{"compound": "Cu₃Rh", "space_group": "I4/mmm", "system": "[100]–[001] shear strain: +3.6%", "method": "r2SCAN", "density of states within about 0.2 eV of the Fermi level [states/eV per atom]": 0.594, "mean Fermi velocity [10⁵ m/s]": 2.252, "energy relative to the unstrained cell [meV/atom]": 4.867, "shear stress [GPa]": 3.515}
{"compound": "V2Pd2GeSi", "space_group": "Pmc21", "method": "AM05", "remark": "doubtful: it includes the strain energy of another functional's geometry", "formation energy [eV per atom]": -0.46}
{"compound": "NiAs-type IrSn", "space_group": "P63/mmc", "system": "at 12 GPa", "method": "r2SCAN", "volume [Å³ per atom]": 18.3, "measured": "IrSn (P63/mmc) at ambient pressure: volume = 19.05 Å³/atom (diffraction)"}
{"compound": "Be₂Hg₂MgTe₅", "space_group": "R3m", "method": "r2SCAN", "lattice constant a [Å]": 4.369, "lattice constant c [Å]": 108.5, "density [g/cm³]": 6.010, "mean distance to the nearest neighbour [Å]": 2.607, "shortest distance from Mg to its first shell of neighbours [Å]": 2.735, "longest distance from Mg to its first shell of neighbours [Å]": 2.794}
{"compound": "Cd4SSe2Te", "space_group": "P4/mmm", "system": "at 1.5 GPa", "method": "OFR2", "volume [Å³ per atom]": 22.6}
{"compound": "PtSnSSe₃", "space_group": "Pm", "method": "GW (G₀W₀@r2SCAN)", "calculated smallest direct gap [eV]": 1.748}
{"compound": "TaW2Mo5", "space_group": "I4/mmm", "method": "PBEsol", "calculated band gap [eV]": 0.00}
{"compound": "AlAsSSe₃", "space_group": "P1", "method": "HISS+SOC", "remark": "doubtful", "hole mass (harmonic mean over directions) [m_e]": 1.114}
{"compound": "Ni₂CoTa", "space_group": "I4/mmm", "method": "SevenNet-l3i5 (machine-learned potential)", "formation energy [eV per atom]": -0.32}
{"compound": "Ni₆GaZr", "space_group": "P4/mmm", "method": "HISS", "calculated band gap [eV]": 0.00}
{"compound": "AlCuZr", "space_group": "Imma", "system": "lattice parameters set to TiCuAl values", "method": "HSE12s", "magnetic moment [μB per atom]": 0.37}
{"compound": "PdLaGeN", "space_group": "P4/nmm", "method": "optB88-vdW", "density of states within about 0.2 eV of the Fermi level [states/eV per atom]": 0.421}
{"compound": "CuHf", "space_group": "Pm-3m", "method": "LDA", "density of states within about 0.2 eV of the Fermi level [states/eV per atom]": 1.363, "mean Fermi velocity [10⁵ m/s]": 2.763, "shear modulus (Hill average) [GPa]": 32.63, "Young's modulus (Hill average) [GPa]": 91.43, "elastic constant C11 [GPa]": 175.8, "elastic constant C12 [GPa]": 143.4}
{"compound": "Co₃MnHf₂", "space_group": "R3̄m", "system": "-0.5% (0001) biaxial strain", "method": "LDA", "volume [Å³ per atom]": 12.7}
{"compound": "rutile TiO₂", "method": "SevenNet-0 (machine-learned potential)", "volume [Å³ per atom]": 10.7, "measured": "volume = 10.39 Å³/atom (300 K, diffraction)"}
{"compound": "InScS₂", "space_group": "P6₃/mmc", "method": "r2SCAN+rVV10+SOC", "electron effective mass [electron masses]": 0.42}
{"compound": "Ni₃CoFe₄", "space_group": "P4mm", "system": "+3% (100) biaxial strain", "method": "PBEsol", "mean in-plane stress, positive in tension [GPa]": 11.59}
{"compound": "ScOF", "space_group": "Pmmn", "method": "r2SCAN+D3(BJ)", "formation energy [eV per atom]": -4.07}
{"compound": "InCuSc₂O₅", "space_group": "P3m1", "method": "revTPSS", "remark": "doubtful: it includes the strain energy of another functional's geometry", "formation energy [eV per atom]": -2.21}
{"compound": "BiGaPt₂Zr₂", "space_group": "I4̄2d", "system": "+2% biaxial strain parallel to (110), zero out-of-plane strain", "method": "PBEsol", "hole mass (harmonic mean over directions) [m_e]": 0.442, "energy relative to the unstrained cell [meV/atom]": 15.58, "mean in-plane stress, positive in tension [GPa]": 5.669}
{"compound": "HfBaSb₂O₈", "space_group": "P3̄m1", "method": "optPBE-vdW", "volume [Å³ per atom]": 18.4}
{"compound": "NbTi₅", "space_group": "Amm2", "system": "uniaxial strain ε = -1% along [001]", "method": "r2SCAN", "longest distance from Nb to its first shell of neighbours [Å]": 3.618, "mean transverse strain [%]": 0.355}
{"compound": "Al₅CoRu₅Nb", "space_group": "I4̄m2", "system": "under an applied pressure of 6 GPa", "method": "r2SCAN", "density of states within about 0.4 eV of the Fermi level [states/eV per atom]": 0.510}
{"compound": "Ge₄Zn₂O₄Br₃Cl", "space_group": "P1", "system": "under an applied pressure of 2 GPa", "method": "r2SCANh", "calculated smallest direct gap [eV]": 3.255}